DFT results

triclinic niobium trisulfide by HSE06+D3(BJ) -> computed width of the largest electronic gap close to EF 0.950 eV, computed electronic gap between occupied and empty levels 0.950 eV [expt.: band gap = 1.0 eV (photoconduction edge)]
AlZnZr2 [I4/mmm], (100)-oriented surface, 8.6 Å thin film by DFT (PBEsol) -> density of states within about 0.2 eV of the Fermi energy 0.894 states/eV per atom